According to AMSET (on HSE06's bands), Ba₃CaMg₅Bi₆ (Cm, #8) has a μ_e in the photodiode of 1507.9 cm2/V·s and a photodiode hole mobility μ_h of 79.4 cm2/V·s. At the DFT-r2SCAN level, MoAlB MAB phase shows a calculated bandgap of 0.0 eV. Experiment gives MoAlB (Cmcm) a band gap of 0 eV (a metal, no gap). According to Boltzmann equation in PET-MAD, on a structure that the potential relaxed and DFT didn't, ZnGeP₂ (I4̄2d, #122) (temperature: 300) has a mean LTC at 300 K (phonon Boltzmann equation, machine-learned force field) of 39.74 W/(m K), a lattice thermal conductivity along the most conductive direction at 300 K from the Boltzmann transport equation with a machine-learned potential of 39.96 W/(m K), a lowest directional lattice thermal conductivity at 300 K from the Boltzmann transport equation with a machine-learning interatomic potential of 39.29 W/(m K), a κ_L,max/κ_L,min at 300 K (MLIP, BTE) of 1.02, a κ_L,avg (300 K, isotopically pure, BTE, MLIP) of 43.37 W/(m K) and an average fractional linewidth Γ/ω at T = 300 K from the phonon BTE with an ML potential of 0.80 %. When it is measured, the thermal conductivity is 0.35 W/(cm K) (chalcopyrite, single crystal). At the DFT-r2SCAN level, SrAg₂Sn₂ (I4/mmm, #139) shows a calculated bandgap of 0.0 eV. According to DFT-r2SCAN, Fe₄RuSi₅ (P4/mmm, #123) has an E_form of -0.3 eV per atom. At the DFT-r2SCAN level, the (11-22) surface of BaAg2 (P6/mmm) shows a workfunction of 2.6 eV. According to r2SCAN+rVV10, Zr4AlC3 (P63/mmc) has a ρ of 5.84 g/cm^3, an E_hull (compound itself excluded from the hull) of 17 meV/atom, a cohesion energy of 7.26 eV per atom and a Fermi-level density of states of 0.18 per eV per atom. At the DFT-r2SCAN level, Y₃Ni₂Be₂Si₄ (Immm, #71) shows a magnetic moment per atom of 0.0 μB/atom. According to r2SCAN+U, ZrW₃O₈ (P3m1, #156) has a shear modulus of elasticity of 111 GPa and a tensile modulus of 284 GPa. At the r2SCAN, without spin-orbit coupling, over all directions level, BiF₃ (R3̄c, #167) shows an average electron effective mass of 0.61 m_0. According to a thermal average over PBEsol's bands (fitted to HSE06's, with spin-orbit coupling), 3C-SiC (F-43m) (carriers: holes) has a m*_h,cond (HSE06 bands) of 0.696 m_0. According to Meep, on r2SCAN with the gap of HSE06, TlBiTiSnO₆ (R3m, #160) has a zone efficiency of a planar lens at 633 nm of 52 %. At the DFT-HSE06 level, Cu₂CdGeO₄ (Pmn2₁, #31) shows an atomic volume of 13 A^3/atom. At the DFT-HSE06 level, ordered Hf₀.₅Ti₀.₅O₂ (P2₁2₁2₁, #19) shows a calculated bandgap of 4.2 eV. When Hf0.5Ti0.5O2 (orthorhombic, Pbcn) is measured, the optical gap is 3.42 eV (nanostructure, nanocrystalline sputtered film, allowed indirect transition, optical transmission). At the r2SCAN+rVV10 level, CdZnSb2 (P212121) (temperature: 300) shows a r2SCAN Boltzmann-transport lattice thermal conductivity κ_l along the best-conducting direction at 300 K of 1.23 W/(m K), an isotopically pure average lattice thermal conductivity at 300 K (r2SCAN, BTE) of 1.13 W/(m K), a four-phonon contribution to the total scattering rate of heat-carrying phonons at 300 K (BTE, r2SCAN) of 11.0 %, a phonon mean-free-path at a normalised accumulated thermal conductivity of 0.5 at 300 K (Peierls–Boltzmann equation, r²SCAN) of 76.9 nm, a phononic thermal conductivity κ_ph parallel to the crystallographic a axis at 300 K from the BTE at the r2SCAN level of 0.98 W/(m K) and a b-axis lattice thermal conductivity at 300 K from the Boltzmann transport equation with r2SCAN of 1.16 W/(m K). According to HSE06+D3, MoSeS (P6₃mc, #186) has a calculated direct gap E_g^dir of 2.15 eV, a calculated E_g (with SOC) of 1.09 eV, a ρ of 6.49 g/cm^3 and an E_hull (compound itself excluded from the hull) of 5 meV/atom. Experiment gives MoSeS (P3m1) a band gap of 1.96 eV (film, 1 layer, 13 K, scanning tunnelling spectroscopy).